{"formula": "Pb2SeTe", "sg": "Imma", "xc": "GGA-PBEsol", "volume [Å³/atom]": 30.7}
{"formula": "Sc2Hf2Al3", "sg": "P6/mmm", "xc": "PET-MAD-S 1.6 (machine-learned potential)", "volume [Å³/atom]": 19.8}
{"formula": "W2MoO9", "sg": "Cmmm", "case": "+2% biaxial strain in the (010) plane", "xc": "GGA-PBE", "volume [Å³/atom]": 15.9}
{"formula": "Y4Sb2S3", "sg": "P-43m", "xc": "LDA", "volume [Å³/atom]": 31.7}
{"formula": "Au", "sg": "I4/mmm", "xc": "LDA", "volume [Å³/atom]": 16.7, "measured": "Au (Fm-3m): volume 16.88 Å³/atom (293 K, diffraction)"}
{"formula": "L11 PtCu", "case": "12 GPa", "xc": "r²SCAN", "volume [Å³/atom]": 13.0}
{"formula": "LiAgCuTe2", "sg": "C2/m", "xc": "GGA-PBE", "volume [Å³/atom]": 28.0}
{"formula": "Hf3GeO8", "sg": "R-3", "xc": "GGA-PBE", "volume [Å³/atom]": 11.1}
{"formula": "Ta3WSi2", "sg": "C2", "xc": "AM05", "volume [Å³/atom]": 15.4}
{"formula": "TlCdVF7", "sg": "Cmcm", "xc": "PBE+U", "volume [Å³/atom]": 15.5}
{"formula": "Nb2O5", "sg": "Cmmm", "case": "+1.2% uniaxial strain along [100]", "xc": "SevenNet-l3i5 (machine-learned potential)", "volume [Å³/atom]": 14.5, "measured": "unstrained Nb2O5 (C2/c): volume 11.91 Å³/atom (diffraction)"}
{"formula": "InAuAl2P4", "sg": "Pmm2", "case": "-0.8% uniaxial deformation along [010]", "xc": "GFN1-xTB (tight binding)", "volume [Å³/atom]": 22.5}
{"formula": "tetragonal PbVO3", "case": "under biaxial strain of -0.8% in the (110) plane", "xc": "r²SCAN", "volume [Å³/atom]": 13.5, "measured": "unstrained PbVO3 (P4mm): volume 13.49 Å³/atom (293 K, diffraction)"}
{"formula": "Pb2TiHfO6", "sg": "Pmm2", "case": "under biaxial strain of -3% in the (001) plane", "xc": "LDA", "volume [Å³/atom]": 12.9}
{"formula": "InGaPSb", "sg": "P3m1", "case": "under biaxial strain of -2.4% in the (0001) plane", "xc": "MACE-MPA-0+D3(BJ) (machine-learned potential)", "volume [Å³/atom]": 26.3}
{"formula": "V2Mo4InO17", "sg": "P-3m1", "xc": "PBE+U", "volume [Å³/atom]": 15.7}
{"formula": "orthorhombic BaTiO3", "case": "+3% uniaxial deformation along [100]", "xc": "GGA-PBE", "volume [Å³/atom]": 13.4, "measured": "unstrained BaTiO3 (Amm2): volume 12.85 Å³/atom (diffraction)"}
{"formula": "Li2BiGaO4", "sg": "P-3m1", "xc": "LDA", "volume [Å³/atom]": 13.5}
{"formula": "Ga2AlAs3", "sg": "Cm", "case": "-1.5% uniaxial deformation along [100]", "xc": "GFN1-xTB (tight binding)", "volume [Å³/atom]": 23.1}
{"formula": "Pt2SSe3", "sg": "P-1", "xc": "optB88-vdW", "remark": "doubtful: it relaxed to a cell whose proportions differ from the given one's by over 8%", "volume [Å³/atom]": 21.4}
{"formula": "PbSnSSe", "sg": "R3m", "case": "under biaxial strain of -1% in the (0001) plane", "xc": "PET-MAD-S 1.6 (machine-learned potential)", "volume [Å³/atom]": 26.9}
{"formula": "AlGe2TaO6", "sg": "Fm-3m", "xc": "GGA-PBE", "volume [Å³/atom]": 11.6}
{"formula": "Cs2SnI6", "sg": "Fm-3m", "case": "+2% uniaxial strain along [111]", "xc": "WC", "volume [Å³/atom]": 41.3, "measured": "unstrained Cs2SnI6 (Fm-3m): volume 43.67 Å³/atom (293 K, diffraction)"}
{"formula": "In2GaAlO6", "sg": "P-6m2", "case": "6 GPa", "xc": "RPBE", "volume [Å³/atom]": 11.6}